{"formula": "Sb4Se3Te3(010)", "sg": "C2/m", "case": "d_slab = 6.2 Å", "xc": "GGA-PBE", "remark": "doubtful: it includes the strain energy of another functional's geometry", "γ_surf [J m⁻²]": 0.4}
{"formula": "BaRh2AsP", "sg": "I4mm", "case": "P_As×, 25-site supercell", "xc": "GGA-PBEsol", "density of states within about 0.4 eV of the Fermi energy [states/eV per atom]": 0.605}
{"formula": "Pt4GeSi", "sg": "C2/m", "xc": "GGA-PBE", "density of states within about 0.4 eV of the Fermi energy [states/eV per atom]": 0.261}
{"formula": "aluminum gallium phosphide (Al3GaP4)", "sg": "Cm", "case": "(010) face, d_slab = 7.7 Å", "xc": "PET-MAD-S 1.6 (machine-learned potential)", "γ_surf [J m⁻²]": 0.9}
{"formula": "NiAl3 (nickel trialuminide)", "sg": "C2/m", "case": "(010) face, d_slab = 5.6 Å", "xc": "GGA-PBEsol", "mean nearest-neighbour (NN) spacing [angstrom]": 2.520, "film thickness (nucleus to nucleus) [angstrom]": 4.389, "shortest interatomic distance [angstrom]": 2.419}
{"formula": "Cd8SSeTe6", "sg": "Pmm2", "xc": "GGA-PBE", "a-axis lattice constant [angstrom]": 9.143, "lattice parameter b [angstrom]": 9.153, "lattice parameter c [angstrom]": 6.433}
{"formula": "CdZnO2", "sg": "R3m", "case": "(11-20) surface, 5.0 Å film", "xc": "DFT-LDA", "E_vac − E_VBM [eV]": 5.9}
{"formula": "orthorhombic germanium monosulfide", "sg": "Pnma", "case": "two-dimensional structure, 3 layers thick", "xc": "rev-vdW-DF2", "calculated band gap Eg [eV]": 1.4, "lab value": "GeS (Pnma): band gap = 1.6 eV (nanostructure, 60 layers, absorption edge)"}